Crystal	Symmetry	Case	Theory	Remark	Result	experimental value
AlOTi3	Cmcm, No. 63	neutral Ti-site vacancy (15-fold site), 30-atom host supercell	r²SCAN	-	max. displacement of host atoms 0.091 Å	-
ordered Al0.5In0.25Ga0.25N	Cm, No. 8	-	r²SCAN	-	energy relative to the composition-weighted average of AlGaN2 and AlInN2 in their P3m1 forms 4.247 meV per atom	-
B2Ni7Sc3	C2/m, No. 12	neutral N interstitial, 36-atom host supercell	LDA	-	N(E) within ~0.4 eV of EF 0.565 states/eV per atom	-
Co4InO8(001) surface	F-43m, No. 216	film 12.2 angstroms in thickness	HSE06	doubtful: differences from other cells or methods may come from unequal k-meshes, smearings or other settings	E_vac − E_VBM 6.64 eV	-
FeGe2NaO6 pyroxene(110) surface	-	film 13.1 angstroms in thickness	GGA-PBEsol	not the ground state	surface energy γ 0.56 J/m²	-
GdKS2(11-20) surface	R-3m, No. 166	film 8.1 angstroms in thickness	GGA-PBEsol	-	E_vac − E_CBM 2.90 eV	-
BaPt2P3	P21/c	-	r²SCAN	-	unit-cell parameter a 8.363 Å; b 5.797 Å; lattice parameter c 11.70 Å; angle between the a and c axes of the conventional cell 106.8 °	a = 8.352 Å (X-ray diffraction, on the paper's own axes)
Cu3GdMn4O12	Im-3, No. 204	neutral Gd-on-Cu antisite, pure-element reservoirs, 40-atom supercell	GGA-PBEsol	-	E_f -5.46 eV	-
MnFeIr4Ga8	C2/m	-	HISS	-	N(E) within ~0.4 eV of EF 0.213 states/eV per atom; spin polarization around the Fermi energy -24.49 %; maximum local spin moment 4.110 Bohr magnetons	-
wurtz-stannite CZSiS	-	Ta on the Zn site, site fraction 1/4	AM05	-	total magnetization of the cell 0.997 Bohr magnetons; maximum local spin moment 0.574 Bohr magnetons	-
Ba2MnO6Po(110) surface	Fm-3m, No. 225	film 11.6 angstroms in thickness	vdW-DF-C09	not the ground state	maximum local spin moment 2.695 Bohr magnetons	-
B2CNp	R-3m, No. 166	neutral B-on-C antisite, pure-element reservoirs, 24-atom supercell	GGA-PBEsol	-	E_f 0.81 eV	-
Pt3S8Sn	P2/m, No. 10	free-standing 2D crystal, 2 monolayers	rVV10	-	E_vac − E_VBM 6.08 eV	-
MgO2Sn	Pmm2, No. 25	free-standing 2D crystal, 1 monolayer	HISS	doubtful	E_vac − E_VBM 5.27 eV	-
Cd2Ge4MnRe5	Cmmm, No. 65	-	r²SCAN	not the ground state	longitudinal wave velocity of the polycrystalline aggregate 4.879 km/s; transverse elastic wave velocity in the polycrystal 2.677 km/s; Debye temperature from elastic constants 340.1 K	-
TaNb4Ga3	I4/mcm	-	HSE06	-	computed bandgap energy 0.00 eV	-
B2 ruthenium monosilicide	-	As on the Ru site, site fraction 1/16	MACE-MPA-0 (machine-learned potential)	-	ΔE_sub 4.57 eV	-
Mg2HgSe3	Cc	Tl substituting for Hg, 1 in 6	Hartree-Fock	doubtful	total magnetization of the cell 1 Bohr magnetons	-
ordered ZrIn0.5Al0.5	Pmmm, No. 47	-	PET-OMat-S (machine-learned potential)	-	lowest zone-centre optic mode frequency (negative when imaginary) 92.54 cm⁻¹	-
CIn2Y6(111) surface	Fm-3m, No. 225	film 5.6 angstroms in thickness	r2SCAN+D3(BJ)-ATM+SOC	-	N(E) within ~0.2 eV of EF 1.262 states/eV per atom	-
PdPtS4	P21/c, No. 14	neutral S-site vacancy (next to 2 Pt and 1 S), 24-atom host supercell	r2SCAN+rVV10	-	mean outward displacement of first-shell atoms from the defect site -0.052 Å; max. displacement of host atoms 0.297 Å	-
Fr2Ni3S4(110) surface	Fmmm, No. 69	film 10.1 angstroms in thickness	r²SCAN	-	maximum local spin moment 0.727 Bohr magnetons	-
NaCaYF6	P3	-	DD-RSH-CAM	-	computed maximum gap around the Fermi energy 13.51 eV; computed HOMO-LUMO energy gap ΔEHL 13.51 eV	-
MnSbTi	Pnma, No. 62	-	BLYP	doubtful	N(E) within ~0.4 eV of EF 0.668 states/eV per atom; spin polarization around the Fermi energy -42.90 %; maximum local spin moment 2.797 Bohr magnetons	-